Simulation summary

Formula  Symmetry  System  measured  Method  Remark  Result
ordered Mg$_{0.5}$Zn$_{0.5}$O  P3m1, trigonal  +3% axial strain in the [11$\bar{2}$0] direction  -  rSCAN  -  electron effective mass 0.27 electron masses
1T-titanium(IV) selenide  -  -1.5% axial strain in the [1$\bar{1}$00] direction  -  HSE06+D3(BJ)  -  density of states within about 0.2 eV of the Fermi level 0.112 states/eV per atom
stannite Cu2HgSnSe4  I-42m  -2% biaxial strain in the (001) plane  unstrained Cu2HgSnSe4 (stannite, I-42m): band gap = 0.17 eV (300 K, direct)  hybrid DFT (HSE06)  -  calculated smallest direct gap 0.325 eV
V-Cr-Al compound V$_{6}$Cr$_{5}$Al  Immm, orthorhombic  -  -  DFT (PBEsol)  without LO-TO splitting  highest zone-center phonon 402 cm⁻¹
VAl$_{3}$C$_{2}$P$_{2}$  P$\bar{3}$m1, trigonal  -  -  PET-MAD-S 1.6 (machine-learned potential)  -  volume 12 Å³ per atom
Rb2PbBr2I2  I4/mmm  -  -  DFT (r2SCAN)  -  density 4.086 g/cm³; mean distance to the nearest neighbour 3.216 Å; lattice constant a 5.876 Å; lattice constant c 18.64 Å; mean distance from the Pb site to its 6 nearest neighbours 3.025 Å
LiRbGeF$_{6}$  P312, trigonal  -  -  DFT (PBEsol)  -  shear modulus (Hill average) 14.08 GPa; Young's modulus (Hill average) 36.49 GPa; elastic constant C11 51.40 GPa; elastic constant C12 21.44 GPa; elastic constant C13 18.72 GPa
barium lutetium selenide (Ba$_{3}$Lu$_{2}$Se$_{6}$)  I4/mmm, tetragonal  -  -  DD-PBE0  -  calculated band gap 2.1 eV
Ge$_{2}$Bi$_{2}$Se$_{5}$  -  2D slab, in-plane ε$_{xx}$ = ε$_{yy}$ = +1%  -  DFT (PBEsol)  -  electron effective mass 0.11 electron masses
tantalum calcium nitride (Ta$_{3}$CaN)  Cmcm, orthorhombic  -  -  DFT (r2SCAN)  -  density 11.61 g/cm³; mean distance to the nearest neighbour 2.298 Å; lattice constant a 2.967 Å; lattice constant b 12.01 Å; lattice constant c 9.588 Å; mean distance from the Ca site to its 8 nearest neighbours 3.040 Å
SrCuTeO6  P-31m  -  -  rSCAN  doubtful: it includes the strain energy of another functional's geometry  energy relative to the P312 order 274.1 meV/atom
tungsten(VI) chloride  P$\bar{3}$1m, trigonal  -  WCl6 (R-3): volume = 25.50 Å³/atom (diffraction)  rev-vdW-DF2  -  volume 25 Å³ per atom
Mn-Fe-Co-Pd compound Mn$_{3}$Fe$_{7}$Co$_{2}$Pd$_{2}$  P4mm, tetragonal  -  -  DFT (PBEsol)  doubtful  mean distance from the Co site to its 12 nearest neighbours 2.478 Å
wurtzite-stannite Cu$_{2}$MgSiS$_{4}$  -  biaxial ε$_{∥}$ = -0.5%, (001) plane  Cu2MgSiS4 (Pmn21): a = 7.563, b = 6.448, c = 6.179 Å (293 K, diffraction, on the paper's own axes); unstrained Cu2MgSiS4 (orthorhombic, Pmn21): density = 3.392 g/cm³ (from X-ray cell)  hybrid DFT (HSE06)  -  lattice constant a 7.524 Å; lattice constant b 6.432 Å; lattice constant c 6.216 Å; density 3.398 g/cm³; mean distance to the nearest neighbour 2.213 Å; shortest distance from Mg to its first shell of neighbours 2.427 Å
ordered GeS$_{0.5}$Te$_{0.5}$  R3m, rhombohedral  biaxial ε$_{∥}$ = +1.5%, (0001) plane  -  optB88-vdW  -  energy relative to the unstrained cell 2.994 meV/atom; mean in-plane stress, positive in tension 1.237 GPa
BaNiPb2  Cmcm  -  -  DFT-LDA  -  volume 26 Å³ per atom
tungsten tin sulfide (WSn$_{2}$S$_{6}$)  C2/m, monoclinic  -1% axial strain in the [010] direction  -  DFT-LDA  -  calculated band gap 0.0 eV
Ta-Nb-Mo compound Ta$_{2}$NbMo$_{5}$  I4/mmm, tetragonal  -  -  PET-MAD-S 1.6 (machine-learned potential)  -  elastic constant C44 73.13 GPa; Poisson's ratio (Hill average) 0.293; longitudinal speed of sound in a polycrystal 4.903 km/s; transverse speed of sound in a polycrystal 2.653 km/s; elastic Debye temperature 346.3 K
ordered NbReS$_{2.5}$Te$_{1.5}$  P3m1, trigonal  biaxial ε$_{∥}$ = -1%, (0001) plane  -  HSE06+D3(BJ)  -  density of states within about 0.4 eV of the Fermi level 0.524 states/eV per atom
Pt-Ni-Cu-Al compound PtNiCu$_{3}$Al$_{5}$  P4mm, tetragonal  -  -  vdW-DF-C09  -  density of states within about 0.2 eV of the Fermi level 0.224 states/eV per atom
Mn-Au-Cu-Ga compound MnAu$_{4}$CuGa$_{2}$  P4/mmm, tetragonal  -  -  PBEsol+DMFT  not the ground state  calculated band gap 0.0 eV
ordered Sn$_{0.5}$Ge$_{0.5}$C$_{5}$  P3m1, trigonal  -  -  sX-LDA  -  calculated band gap 0.0 eV
Ca$_{2}$SeF$_{2}$  P$\bar{3}$m1, trigonal  -  -  DFT-LDA  -  volume 17 Å³ per atom
sodium aluminum selenide (NaAlSe$_{2}$)  P$\bar{3}$m1, trigonal  -  -  hybrid DFT (HSE06)  -  calculated smallest direct gap 3.259 eV; hole mass (harmonic mean over directions) 0.506 m_e